DFT results

ordered Cd0.5Hg0.5S (R3m, rhombohedral), +1% uniaxial strain along [11-20]
functional: PET-MAD-S 1.6 (machine-learned potential)
remark: without LO-TO splitting
highest-frequency Γ mode without LO–TO splitting: 288 cm-1

ZrSe2, 2D form, +2.4% uniaxial strain along a shortest lattice vector
functional: PBE
remark: without LO-TO splitting
highest-frequency Γ mode without LO–TO splitting: 244 cm-1

ordered KTa0.5Nb0.5O3 (P4/mmm, tetragonal)
functional: PBE
remark: without LO-TO splitting
highest-frequency Γ mode without LO–TO splitting: 786 cm-1

Ba2SnPbO6 (P4/mmm, tetragonal)
functional: SevenNet-l3i5 (machine-learned potential)
remark: without LO-TO splitting
highest-frequency Γ mode without LO–TO splitting: 593 cm-1

Li2SO4 (Fddd)
functional: r2SCAN
remark: without LO-TO splitting
highest-frequency Γ mode without LO–TO splitting: 1167 cm-1
experiment: Li2SO4 (P21/c): highest zone-centre phonon = 1194 cm⁻¹ (Raman)

ordered Ga0.5Al0.5N (P3m1, trigonal), +3% biaxial strain in the (0001) plane, other dimensions held
functional: PBEsol
remark: without LO-TO splitting
highest-frequency Γ mode without LO–TO splitting: 776 cm-1

3R-MoSe2, +2% biaxial strain in the (0001) plane, other dimensions held
functional: PBE+D3(BJ)
remark: without LO-TO splitting
highest-frequency Γ mode without LO–TO splitting: 339 cm-1
experiment: MoSe2 (bilayer, P63/mmc): highest zone-centre phonon = 354 cm⁻¹ (few layers, 2 layers, 4 K, near-resonant Raman)

ordered Mg0.5Cd0.5In2O4 (F-43m, cubic)
functional: PBEsol
remark: without LO-TO splitting
highest-frequency Γ mode without LO–TO splitting: 610 cm-1